Simulation summary

At the mBEEF level, Mg₇Se₆Te (R3m) shows an electron effective mass of 0.24 electron masses.

According to PBEsol, ordered Cd₀.₅Mg₀.₃₇₅Zn₀.₁₂₅S₀.₂₅Te₀.₇₅ (Cm) (under +3% shear between [010] and [100]) has a computed smallest direct gap of 0.916 eV.

At the HSE06 level, Ga2S3 (Cm) (+1.6% uniaxial strain along [001], other dimensions held) shows a computed smallest direct gap of 2.590 eV. Measurements on unstrained Ga2S3 (α, monoclinic, Cc) find an optical gap of 3.44 eV.

At the PBEsol level, Hf₆Sb₂As (P-62m) shows a formation energy of -0.6 eV per atom.

According to HSE06, Ti₂Co (I4/mmm) ([110] axis strained uniaxially by -1.2%) has a volume of 15 Å³ per atom. When unstrained Ti2Co (Fd-3m) is measured, the volume is 12.70 Å³/atom (diffraction).

At the LDA level, cubic BaFeO₃ (Pm-3m) ([111] axis strained uniaxially by +2.4%) shows a magnetic moment of 0.7 μB per atom. In experiments on unstrained BaFeO3 (cubic perovskite, Pm-3m), the saturation moment per atom is 0.7 μB (powder, in a saturating field, magnetisation).

At the r2SCAN level, UNi₄Zn (F-43m) (+2.4% (001) biaxial strain) shows a volume of 13 Å³ per atom.

At the r²SCAN+rVV10 level, In₄GaN₄Sb (R3m) shows a volume of 18 Å³ per atom.

According to HSE03, TiZnMg2 (P4/mmm) has a volume of 18 Å³ per atom.

According to PBEsol, Ba₄PtOI₂ (P2/m) has a volume of 33 Å³ per atom.

At the r²SCAN-L level, Zr₃Au₂In (P4/mmm) shows a volume of 21 Å³ per atom.

According to PBEsol, BaLaPSe (R3m) has a formation energy of -1.7 eV per atom.